formula	space group	case	functional	remark	result	measured
Mn3Ir2Al3	P-6m2	+2% strain applied along the [0001] axis	SevenNet-0 (machine-learned potential)	-	average volume per atom 15.7 Å³/atom	-
delafossite CuInO2	R-3m	-1% biaxial strain in the (10-10) plane	PET-OMat-S (machine-learned potential)	-	lowest ω_opt(Γ) (< 0 if imaginary) 126.2 cm-1	-
Mn2Fe2V2O9	P-3c1	-	r²SCAN	-	net spin moment 0.00 μ_B/atom	-
Pb2ZrSnO6	Amm2	+2% (001) biaxial strain	MACE-MPA-0 (machine-learned potential)	-	E_strain 7.418 meV/atom; average in-plane stress (tensile positive) 3.992 GPa	-
Rb2CuSbCl6	Fm-3m	-	rSCAN	-	calculated E_gap 0.86 eV	-
NaYbTe2	R-3m	-	GGA-PBE	-	electron band mass 0.45 m0	-
AgLuS2	R-3m	-	PET-MAD-S 1.6 (machine-learned potential)	-	c44 4.52 GPa; polycrystalline Poisson's ratio ν (Hill average) 0.413	-
wurtzite GaN	-	-	HSE	-	calculated E_gap 3.24 eV	band gap = 3.4 eV (2H)
WGeSi	C2/m	-	MACE-MPA-0 (machine-learned potential)	-	Hill shear modulus 162.7 GPa; Hill-averaged Young's modulus 396.2 GPa; polycrystalline Poisson's ratio ν (Hill average) 0.218; polycrystalline longitudinal elastic wave velocity vl 6.409 km s⁻¹; polycrystalline shear wave velocity 3.850 km s⁻¹; θD from elastic constants 521.7 K	-
PdAg3Sn4	P2/m	-	r2SCAN+rVV10	doubtful: it includes the strain energy of another functional's geometry	ΔEf -0.08 eV per atom	-
PdGe	P6_3/mmc	-	r²SCAN	-	average volume per atom 16.8 Å³/atom	PdGe (Pnma): volume = 15.75 Å³/atom (diffraction)
Pd4HfSi	Pmmn	-	GGA-PBE	-	average volume per atom 15.8 Å³/atom	-
GeSiO4	Pmn21	+4.5% shear strain between [001] and [100]	CHGNet 0.3.0 (machine-learned potential)	without LO-TO splitting	highest-frequency Γ mode without LO–TO splitting 860 cm-1	-
BaPbAsI	Pmm2	-	AM05	doubtful: it relaxed to a cell whose proportions differ from the given one's by over 8%; without LO-TO splitting	highest-frequency Γ mode without LO–TO splitting 170 cm-1	-
Pb3Ge5	Cm	in the Sn3Ge5 lattice	GGA-PBEsol	-	average DOS within approximately ±0.2 eV of the Fermi level 0.510 states/eV per atom	-
AlInGa2Zn2O8	Pm	-	GGA-PBEsol	doubtful	hole effective mass mh* harmonically averaged over directions 1.147 m0	-